First-principles data

Q: What does PBE give for the (100) surface of IrRh5 (C2/m) (13.3 Å film)?
A: The near-Fermi-level density of states (DOS, window half-width ≈ 0.2 eV) is 1.428 states/eV per atom.

Q: What does PBEsol give for a B_Si center (site 2 of 2) in GeSi2N4 (Cc) (1 in 8)?
A: The largest on-site spin moment is 0.089 μB.

Q: What does SevenNet-0 (machine-learned potential) give for a Cd_Ga center (site 5 of 5) in gallium aluminum nitride (Ga5AlN6) (P3m1) (1 in 20)?
A: The ΔE_sub is 3.25 eV.

Task: estimate the LDA result for WSSe (P-3m1) (remark: doubtful: it includes the strain energy of another functional's geometry).
Answer: E_form -0.81 eV/atom

Q: What does r2SCAN give for a neutral Sb_Bi center (next to 4 Se and 2 Te) in BiSbSeTe2 (P1) (30-atom cell, from the pure elements) (remark: doubtful: it includes the strain energy of another functional's geometry)?
A: The defect formation enthalpy ΔHf is 0.39 eV.

Task: estimate the SevenNet-l3i5 (machine-learned potential) result for a neutral V_La center in lanthanum aluminum iodide (La2Al2I) (P63/mmc) (30-atom cell, from the pure elements).
Answer: defect formation enthalpy ΔHf 1.97 eV

Task: estimate the WC result for a neutral H interstitial in MgCdZnO3 (Cm) (under +1% of biaxial strain in the (11-20) plane, 24-atom cell, from the pure elements) (remark: doubtful: it includes the strain energy of another functional's geometry).
Answer: defect formation enthalpy ΔHf 1.17 eV

Task: estimate the SCAN result for the (010) surface of β-NaAlO2 (3.5 Å film).
Answer: valence band maximum below the vacuum level 5.58 eV

Q: What does PBE give for a Ni_Ir center in LiBeIrCu intermetallic (F-43m) (12.5% Ni) (remark: doubtful)?
A: The near-Fermi-level density of states (DOS, window half-width ≈ 0.4 eV) is 0.250 states/eV per atom.

As measured, NaTaO3 (Pnma) has a volume of 12.54 Å³/atom (diffraction).
Q: What does PBEsol give for orthorhombic NaTaO3 (Pnma)?
A: The volume per atom is 11.8 Å3/atom.

Task: estimate the PBEsol result for KLiIBr (Cm).
Answer: volume per atom 30.2 Å3/atom

Task: estimate the PBE result for the (11-20) surface of YbTlSSe (R3m) (4.2 Å film).
Answer: mean nearest-neighbour distance 2.713 Å, height difference between the highest and lowest nuclei in the film 2.403 Å and minimum atomic pair distance r_min 2.662 Å